Computed values

Sr2HfTiO6 (P4/mcc)
functional: PBEsol+U
remark: doubtful
mh* (harmonic average over directions): 2.101 mₑ

lead titanium niobium oxide (Pb2TiNbO6) (P4/mmm, #123), at p = 10 GPa
functional: PBE
volume: 12.4 Å³ per atom

rock-salt InP (Fm-3m)
functional: rSCAN
volume: 20.7 Å³ per atom
observed: InP (F-43m): volume = 25.27 Å³/atom (diffraction)

manganese cobalt titanium fluoride (MnCo2TiF10) (P2_1/c, #14)
functional: r2SCAN
magnetic moment per atom: 0.07 μB per atom

ReNbS2Se2 (P3m1, #156)
functional: r²SCAN+rVV10
volume: 20.0 Å³ per atom

zinc-blende Si0.5Ge0.5 (F-43m, #216), ε_biax = +2.4% in the (110) plane
functional: GFN1-xTB (tight binding)
volume: 23.9 Å³ per atom

SiSn (Fm-3m)
functional: PBEsol
remark: doubtful: it includes the strain energy of another functional's geometry
total energy with respect to the R-3m structure: 49.43 meV per atom

wurtzite silicon carbide, (11-20) in-plane biaxial strain of +2%, no out-of-plane cell relaxation
functional: PBEsol
average distance from each atom to its closest neighbor: 1.905 Å
minimum distance from Si to its nearest neighbors: 1.905 Å
maximum first-shell bond length around silicon: 1.934 Å

hafnium niobium nitride (HfNbN2) (P4/mmm, #123)
functional: RPBE+SOC
density of states within about 0.2 eV of the Fermi energy: 0.426 states/eV per atom

Nb3Ta3CN5 (Cm, #8), ε_biax = +0.8% in the (001) plane
functional: PBEsol
volume: 10.6 Å³ per atom

SnSi3CGe3 (Pm, #6)
functional: SCAN
density of states within about 0.2 eV of the Fermi energy: 0.119 states/eV per atom

hafnium cobalt nickel silicide (HfCoNiSi2) (F222, #22), ordered, space group I-4m2
functional: r2SCAN
magnetic moment per atom: 0.22 μB per atom